With BEEF-vdW, we obtain for tetragonal Al2GeSe (I-42d, No. 122) (at p = 4 GPa) a volume per atom of 23 Å³/atom.
With CHGNet 0.3.0 (machine-learned potential), we obtain for L10 NiFe (+0.75% [110] uniaxial strain) a volume per atom of 11 Å³/atom. As measured, unstrained NiFe (P4/mmm) has a volume of 11.49 Å³/atom (diffraction).
With PET-OMAD-S (machine-learned potential), we obtain for trigonal In3Ga3P2As4 (P3m1, No. 156) ((11-20) plane strained biaxially by +0.8%) a volume per atom of 25 Å³/atom.
Calculations on tetragonal Ti2Cu3 (I4/mmm, No. 139) with hybrid DFT (HSE06) (remark: doubtful) yield a volume per atom of 14 Å³/atom. In the lab, it shows a volume of 13.77 Å³/atom (diffraction).